DFT results

compound; space group; experiment; method; remark; result
tetragonal ZnTe; P4/nmm, #129; ZnTe (F-43m): volume = 28.08 Å³/atom (diffraction); rVV10; -; V/N 28.2 Å³ per atom
cubic Ni₇Ag; Fm3̄m, #225; -; PBEsol; -; V/N 11.2 Å³ per atom
Zr3TiTa2Ge4; Amm2; -; TM; -; calculated energy band gap 0.00 eV
BaMgYTaO6; F-43m; -; HSE06; -; V/N 12.6 Å³ per atom
rhombohedral Ba₂SrCu₃As₃; R32, #155; -; r²SCAN+D3(BJ)-ATM; -; D(E) averaged from about 0.4 eV below to about 0.4 eV above EF 0.223 states/eV per atom
Ca2Sc3GaB4O14; R3; -; r2SCAN; -; electron band mass 0.62 m0
trigonal CrIrGa; P3m1, #156; -; rMGGAC; -; net magnetization 1.07 μB/atom
tetragonal Pd₂B; I4/mcm, #140; -; revTPSS; doubtful: it includes the strain energy of another functional's geometry; ΔHf -0.15 eV/atom
cubic Fe₃Mo; Pm3̄n, #223; -; PBEsol; -; V/N 12.1 Å³ per atom
orthorhombic ordered W₁.₅Mo₀.₅Si; Fmm2, #42; -; MS2; -; D(E) averaged from about 0.2 eV below to about 0.2 eV above EF 0.619 states/eV per atom
trigonal Co₂AgAl₃; P3m1, #156; -; SevenNet-0 (machine-learned potential); -; bulk modulus 125 GPa
Ti4Fe2IrRh; P4/mmm; -; PET-OMat-S (machine-learned potential); -; V/N 14.2 Å³ per atom